Simulation summary

## Mg6Pd2Cu (P-3m1)
vdW-DF3-opt2 results
near-Fermi-level density of states (DOS, window half-width ≈ 0.2 eV): 0.361 states/eV per atom

## ilmenite CdSnO3 (R-3), Fe substituting for Sn, 1 in 8
DFT-r2SCAN results
remark: doubtful
total magnetic moment per cell: 4 μ_B
highest spin magnetic moment among all atomic sites: 3.440 μ_B

## A-type Y2O3, Er atom occupying an Y lattice site (Er_Y), 1 in every 12 substituted
BEEF-vdW results
remark: doubtful
energy of substitution: 0.67 eV

## alpha-V2O5 (Pmmn), Mn substituting for V, 6.25% Mn
DFT-r2SCAN results
cell length a: 3.555 Å
b-axis length: 11.43 Å
unit-cell parameter c: 4.395 Å
average of the 5 shortest interatomic distances from the doping site: 1.788 Å
lattice volume change on a per-atom basis: 0.144 %

## SrCaF2 (R-3m), O substituting for F, 12.5% O
DFT-PBEsol results
remark: doubtful: the average over energy may be far from the value at the Fermi level itself, and can even change the other way
near-Fermi-level density of states (DOS, window half-width ≈ 0.4 eV): 0.286 states/eV per atom

## AsP3, Se atom occupying an As lattice site (Se_As) in a sheet, 1 in every 12 substituted
DFT-HSE06 results
remark: doubtful
VBM depth below vacuum: 5.79 eV

## CuNi (R-3m), (10-11)-oriented surface, 6.4 Å thick
DFT-r2SCAN results
electron work function: 4.62 eV

## SnPb2SeTe2 (P3m1), (11-20)-oriented surface, 6.7 Å thick
MS0 results
VBM depth below vacuum: 4.67 eV

## SnNi2Sb (P-6m2), neutral Sb vacancy defect (Vac_Sb), supercell of 32 atoms
DFT-r2SCAN results
average outward displacement of the defect's nearest neighbors: 0.082 Å
largest host-atom relaxation distance: 0.087 Å

## NiY2F8 (C2/m), neutral Xe at an interstitial site (Xe_i), supercell of 33 atoms
HISS results
computed width of the largest electronic gap close to EF: 6.434 eV
computed occupied-unoccupied gap: 6.434 eV
total magnetic moment per cell: 6 μ_B
highest spin magnetic moment among all atomic sites: 1.807 μ_B

## MoTiSTe3 (P3m1), neutral Te self-interstitial (Te_i), supercell of 54 atoms
r2SCANh results
computed width of the largest electronic gap close to EF: 0.490 eV
computed occupied-unoccupied gap: 0.490 eV

## BaMg2PtAu (I4mm), (100) surface, 6.6 Å film
r2SCAN+D3(BJ) results
remark: doubtful
electron work function: 3.28 eV

## NiZrGe (P4/nmm), (0 0 1)-oriented surface, 12.8 Å thick
DFT-r2SCAN results
electron work function: 3.00 eV

## Bi3Au2 (P6_3/mmc), In atom occupying an Au lattice site (In_Au), 1 in every 12 substituted
DFT (LDA) results
near-Fermi-level density of states (DOS, window half-width ≈ 0.4 eV): 0.376 states/eV per atom

## NbPd2 (Immm), (010) surface, 5.9 Å film
DFT-HSE06 results
remark: doubtful: it includes the strain energy of another functional's geometry
specific surface energy: 2.47 J/m²

## orthorhombic InS
DFT-PBEsol results
cell length a: 4.373 Å
b-axis length: 10.68 Å
unit-cell parameter c: 3.951 Å
experiment: a = 4.443, b = 10.642, c = 3.94 Å (diffraction, on the paper's own axes)

## Ir2CoAl4 (R-3m)
PBEsol+DMFT results
computed E_gap: 0.00 eV

## IrPdSi2 (P21/m), (110) surface, 8.8 Å film
DFT-r2SCAN results
specific surface energy: 1.98 J/m²

## GaZnSc2, (110)-cut slab, roughly 9 Å in thickness, outermost Ga sites occupied by Au
GAM results
electron work function: 3.80 eV

## Ni5TiSi (P4/mmm), Ag atom occupying a Ni lattice site (Ag_Ni) (12-fold site), 1 in every 20 substituted
DFT-r2SCAN results
cell length a: 3.662 Å
unit-cell parameter c: 6.252 Å
average of the 12 shortest interatomic distances from the doping site: 2.615 Å
lattice volume change on a per-atom basis: 2.306 %

## Mg3Y3Ir2Au (P-62m), (10-10) surface, 12.7 Å film
DFT-r2SCAN results
specific surface energy: 1.24 J/m²

## ZnCaSrPAs (Cmc2_1), neutral antisite Zn on the P sublattice (Zn_P), supercell of 30 atoms
DFT-HSE06 results
remark: doubtful: the result may have an error that comes from the set-up or the analysis
highest spin magnetic moment among all atomic sites: 0.147 μ_B

## FeCuSr2O3S (P4/nmm), (1 0 0)-oriented surface, 3.8 Å thick
HSE03 results
remark: doubtful: a reported test of magnetic order or of stability may not show what is said of it
computed E_gap: 0.00 eV

## AgPd3La4 (Pmm2), Li atom occupying a Pd lattice site (Li_Pd) (site 1 of 3), 1 in every 12 substituted
DFT-PBEsol results
near-Fermi-level density of states (DOS, window half-width ≈ 0.4 eV): 0.879 states/eV per atom